First-principles data

| Formula | Space group | Functional | Volume [Å³/atom] | measured |
|---|---|---|---|---|
| Cs2KMoBr6 | Fm-3m | MACE-MPA-0+D3(BJ) (machine-learned potential) | 36.8 | - |
| PbBi2Po4 | R-3m | rVV10 | 38.3 | - |
| barium zincate (BaZnO2) | P3_121 | HSE06 hybrid DFT | 16.8 | volume 17.00 Å³/atom (diffraction) |
| TiAu2Ga | P4/mmm | HSE06 hybrid DFT | 17.0 | - |
| InGaPSb | P3m1 | r2SCAN meta-GGA | 27.4 | - |
| Bi2Se2Te | Immm | DFT (PBEsol) | 33.3 | Bi2Se2Te (R-3m): volume 29.43 Å³/atom (diffraction) |
| CaPb | P4/mmm | r2SCAN meta-GGA | 29.6 | - |
| Zn4SnPbGe2As8 | C2 | HSE06 hybrid DFT | 24.2 | - |
| La2Ag2O5 | C2/m | SevenNet-0 (machine-learned potential) | 15.6 | - |
| ordered Sn0.25Si0.75Se2 | C2 | BEEF-vdW | 29.3 | - |
| K2AgBr5 | I4mm | r2SCAN meta-GGA | 33.3 | - |
| sodium hydrogen selenide (NaHSe) | Ama2 | DFT (PBEsol) | 21.3 | - |